{"compound": "Ca3PtAl3Sn2", "space_group": "P-62m", "system": "(10-10) surface, 18.8 Å film", "method": "DFT-r2SCAN", "⟨dNN⟩ [Å]": 2.832, "vertical distance between the film's topmost and bottommost nuclei [Å]": 17.71, "shortest interatomic distance [Å]": 2.644}
{"compound": "nickel germanide Ni5Ge", "space_group": "Cmme", "system": "(110) surface, 6.0 Å film", "method": "BEEF-vdW", "remark": "doubtful: it includes the strain energy of another functional's geometry", "surface energy σ [J m⁻²]": 1.6}
{"compound": "intermetallic Mn4GaAl5", "space_group": "C2/m", "method": "DFT-r2SCAN", "mean atomic volume [A^3/atom]": 15}
{"compound": "MgS", "space_group": "Pmmn", "system": "neutral S vacancy (site 1 of 2), 72-atom cell, S-rich", "method": "r²SCAN+D4", "ΔEf [eV]": 4.9}
{"compound": "1T-platinum(IV) sulfide", "system": "iron-for-platinum substitution, 11.1% Fe", "method": "r²SCAN0", "remark": "doubtful: the moment doesn't fit the electron count, so bands are partly filled on this k-mesh", "theoretical width of the largest electronic gap close to EF [eV]": 0.886, "theoretical highest occupied to lowest unoccupied eigenvalue gap [eV]": 0.000, "M_tot per cell [Bohr magnetons]": 1, "largest on-site spin moment [Bohr magnetons]": 1.235, "lab value": "undoped PtS2 (P-3m1): band gap = 0.7 eV (powder, quoted from Hulliger)"}
{"compound": "(10-10) intermetallic ScTi2Zn6 surface", "space_group": "P6/mmm", "system": "12.7 Å film", "method": "OFR2", "remark": "doubtful: it includes the strain energy of another functional's geometry", "surface energy σ [J m⁻²]": 1.7}
{"compound": "molybdenum cobalt nickel silicide MoCoNi2Si5", "space_group": "Imm2", "system": "(100) surface, 7.6 Å film", "method": "DFT-PBEsol", "work function φ [eV]": 4.6}
{"compound": "AlGeO3", "space_group": "P-31m", "method": "DFT-PBEsol", "ε(0)": 8}
{"compound": "hafnium molybdate (HfMo2O8)", "system": "neutral molybdenum-site vacancy in a sheet, 33-atom cell", "method": "WC", "theoretical width of the largest electronic gap close to EF [eV]": 1.860, "theoretical highest occupied to lowest unoccupied eigenvalue gap [eV]": 0.962}
{"compound": "gallium (Ga)", "space_group": "Cmcm", "system": "(010) surface, 16.0 Å film", "method": "WC", "average DOS within approximately ±0.2 eV of the Fermi level [states/eV per atom]": 0.391}
{"compound": "calcium copper silicide CaCu2Si", "space_group": "R-3m", "method": "DFT-PBEsol", "mean atomic volume [A^3/atom]": 18}
{"compound": "HPbSeBr", "space_group": "C2/m", "system": "neutral Pb vacancy, 24-atom cell, from the pure elements", "method": "DFT-r2SCAN", "remark": "doubtful: it includes the strain energy of another functional's geometry", "ΔEf [eV]": 2.6}
{"compound": "(101) tetragonal scheelite bismuth orthovanadate surface", "space_group": "I41/a", "system": "4.7 Å film", "method": "DFT (LDA)", "electron affinity [eV]": 3.9}
{"compound": "intermetallic Ba3Mg2Al7", "space_group": "C2/m", "method": "AM05", "average DOS within approximately ±0.4 eV of the Fermi level [states/eV per atom]": 0.448}
{"compound": "Ba2MgH6", "space_group": "Fm-3m", "system": "(111) surface, 4.6 Å film", "method": "DFT-PBEsol", "electron affinity [eV]": 0.9}
{"compound": "HfZr2Cu", "space_group": "P4/mmm", "method": "DFT-r2SCAN", "formation energy per atom [eV/atom]": -0.1}
{"compound": "(100) ZnSeF surface", "space_group": "C2", "system": "17.0 Å film", "method": "DFT-PBEsol", "electron affinity [eV]": 4.8}
{"compound": "rubidium dibromoiodide (RbIBr2)", "space_group": "C2/m", "method": "DFT-PBEsol", "mean atomic volume [A^3/atom]": 37}
{"compound": "Mg4RhCu3", "space_group": "P4/mmm", "method": "DFT (LDA)", "average DOS within approximately ±0.4 eV of the Fermi level [states/eV per atom]": 0.397}
{"compound": "Pb3Se2Te", "space_group": "P2/m", "system": "(110) surface, 3.8 Å film", "method": "DFT-r2SCAN", "electron affinity [eV]": 3.8}
{"compound": "intermetallic La2IrRh2Hg", "space_group": "C2/m", "method": "DFT (LDA)", "remark": "doubtful: it includes the strain energy of another functional's geometry", "formation energy per atom [eV/atom]": -0.5}
{"compound": "plutonium trihydride (PuH3)", "space_group": "P-3m1", "system": "hafnium-for-plutonium substitution, 1 in 12", "method": "EV93", "average DOS within approximately ±0.4 eV of the Fermi level [states/eV per atom]": 0.701, "spin polarisation near the Fermi level [%]": 6.78, "M_tot per cell [Bohr magnetons]": 4.546, "largest on-site spin moment [Bohr magnetons]": 5.026}
{"compound": "magnesium silver gallium sulfide Mg2AgGaS4", "space_group": "I-42m", "system": "(100) surface, 14.2 Å film", "method": "LAK", "remark": "doubtful: it includes the strain energy of another functional's geometry", "surface energy σ [J m⁻²]": 1.0}
{"compound": "Cd3Se2Te", "space_group": "Fdd2", "system": "neutral Te vacancy, 24-atom cell", "method": "DFT-r2SCAN", "average displacement of first-nearest-neighbor atoms away from the defect site [Å]": -0.420, "displacement d_max of the most displaced host atom [Å]": 0.838}
{"compound": "(11-20) AlRbSbH surface", "space_group": "R3m", "system": "13.1 Å film", "method": "DFT-r2SCAN", "theoretical lowest direct band-gap energy E_dir [eV]": 1.482}
{"compound": "vanadium cobalt nickel silicide VCoNi2Si5", "space_group": "Imm2", "system": "(010) surface, 3.8 Å film", "method": "DFT-r2SCAN", "⟨dNN⟩ [Å]": 2.263, "vertical distance between the film's topmost and bottommost nuclei [Å]": 3.309, "shortest interatomic distance [Å]": 2.212}
{"compound": "scandium tin nitride Sc2SnN", "system": "(11-20) thin film, about 10 Å thick (on the ordered crystal's own axes), with Lu for the outermost Sc", "method": "HSEsol", "average DOS within approximately ±0.2 eV of the Fermi level [states/eV per atom]": 0.363}
{"compound": "(100) ZnCa2NAs surface", "space_group": "P21/m", "system": "6.3 Å film", "method": "DFT-HSE06", "theoretical electronic band gap [eV]": 1.0}
{"compound": "cesium gold iodide Cs3Au2I", "space_group": "P4/mmm", "method": "DFT-HSE06", "theoretical width of the largest electronic gap close to EF [eV]": 1.960, "theoretical highest occupied to lowest unoccupied eigenvalue gap [eV]": 1.960}
{"compound": "Pt2NiCu9", "space_group": "P-3m1", "system": "Pd substituting for Pt, 1 in 6", "method": "optB88-vdW", "remark": "doubtful: it includes the strain energy of another functional's geometry", "ΔE_sub [eV]": 0.1}
{"compound": "Mo2SSe2Te", "space_group": "Cm", "system": "nanosheet, 1 layer", "method": "HISS", "me* [mₑ]": 0.56}
{"compound": "LiC2HO2", "space_group": "P-1", "method": "HSE06@PBE", "theoretical electronic band gap [eV]": 4.6}